Calculated properties

MgCdSnPbS4 (space group No. 82) | DFT (PBEsol) | volume 28 Å³ per atom
Y2S2Se (space group No. 71) | DFT (PBEsol) | volume 27 Å³ per atom
AuSb (space group No. 11) | rMS-RPBEl | volume 22 Å³ per atom
LiAgSiSSe2 (space group No. 4) | DFT (PBEsol) | volume 22 Å³ per atom
FePt5 (space group No. 123), parallel spins | AM05 | volume 14 Å³ per atom
SnGeBi4Te8 (space group No. 8) | r²SCAN+D3(BJ) | volume 33 Å³ per atom
V2MoSi2 (space group No. 127) | DFT (r2SCAN) | volume 13 Å³ per atom
C13H12N2O2 (space group No. 2), P = 3 GPa | PET-OMat-S+D3(BJ) (machine-learned potential) | volume 8 Å³ per atom; vs lab value: C13H12N2O2 (P-1) at ambient pressure: volume 10.06 Å³/atom (298 K, diffraction)
VPt (space group P4/mmm) | DFT (PBEsol) | volume 14 Å³ per atom; vs lab value: volume 14.08 Å³/atom (diffraction)
HfZrMo4O16 (space group No. 5), P = 10 GPa | DFT (r2SCAN) | volume 12 Å³ per atom
K2Ti4O9 (space group C2/m) | SevenNet-l3i5 (machine-learned potential) | volume 14 Å³ per atom
germanium monoxide (space group No. 64) | r²SCAN+rVV10 | volume 15 Å³ per atom
stannite-type Cu2ZnGeTe4 | N12 | volume 27 Å³ per atom
C3Te8 (space group P-1), at 1 GPa | HSE06+D3 | volume 28 Å³ per atom
La2Pd4Al3Si (space group P-4m2), +1.6% biaxial strain in the (100) plane | PET-MAD-S 1.6 (machine-learned potential) | volume 20 Å³ per atom
K4NiPdS4 (space group No. 12), biaxial ε∥ = -2.4%, (001) plane | MACE-MPA-0+D3(BJ) (machine-learned potential) | volume 22 Å³ per atom
GeHf6C6Sn (space group No. 160) | DFT (PBEsol) | volume 17 Å³ per atom
AuAgF6 (space group No. 147) | DFT (PBEsol) | volume 17 Å³ per atom
CuHg2InS4 (space group No. 8), biaxial ε∥ = -2.4%, (100) plane | PET-OMat-S+D3(BJ) (machine-learned potential) | volume 23 Å³ per atom
NbCo3Te4 (space group P-43m) | SG4 | volume 21 Å³ per atom
CoCuAuNi2 (space group No. 99), biaxial ε∥ = +1.6%, (001) plane | DFT (PBEsol) | volume 12 Å³ per atom
Sc8Fe3RuPd4 (space group No. 139), under uniaxial strain of +1% in the [001] direction | PET-OMat-S (machine-learned potential) | volume 17 Å³ per atom
Cu3AsS4 (space group No. 121), P = 6 GPa | DFT (PBEsol) | volume 17 Å³ per atom; vs lab value: Cu3AsS4 (Pmn21) at ambient pressure: volume 18.27 Å³/atom (diffraction)
RbLiZnS2 (space group No. 119) | DFT (r2SCAN) | volume 22 Å³ per atom
Ge4SeTe3 (space group No. 8) | PET-OMAD-S (machine-learned potential) | volume 25 Å³ per atom
CuAgBiO3 (space group No. 7) | SevenNet-0+D3(BJ) (machine-learned potential) | volume 14 Å³ per atom
NiCuAl (space group No. 74), P = 4.5 GPa | DFT (r2SCAN) | volume 12 Å³ per atom
C6H8N3S5Re (space group No. 2) | HSE06+D3(BJ) | volume 14 Å³ per atom
Pd5Ga (space group Pmmn) | DFT (PBEsol) | volume 14 Å³ per atom
In3Al2Sb3As2 (space group No. 8), biaxial ε∥ = +1%, (001) plane | DFT (PBEsol) | volume 30 Å³ per atom
Cd6Se4TeS (space group No. 21) | DFT (PBEsol) | volume 29 Å³ per atom
Cd4La3GdPd8 (space group R-3m) | DFT (PBEsol) | volume 21 Å³ per atom